DFT results

Task: estimate the MS-PBEl result for a Li-on-Mg substitution in Ga3 Mg1 Pt1 (I4mm) (11.1% Li).
Answer: density of states within about 0.4 eV of the Fermi level 0.331 states/eV per atom

Q: What does HSE03 give for the (110) surface of MnRhNiGa (F-43m) (8.3 Å film) (remark: doubtful: it includes the strain energy of another functional's geometry)?
A: The surface energy is 1.72 J/m².

Q: What does r2SCAN+rVV10 give for Al substituting for Mn in Mg2MnO3 (Immm) (1 in 6) (remark: doubtful: the moment doesn't fit the electron count, so bands are partly filled on this k-mesh)?
A: The theoretical widest gap near the Fermi level is 1.250 eV and the theoretical gap between filled and empty levels is 0.000 eV.

Task: estimate the GGA-PBEsol result for ferroelectric lithium niobate (R3c).
Answer: formation energy -2.68 eV per atom
Measurements on it find a formation enthalpy of -1342 kJ/mol, or -2.782 eV/atom (rhombohedral, powder, 298 K, oxide melt solution calorimetry with thermochemical cycle).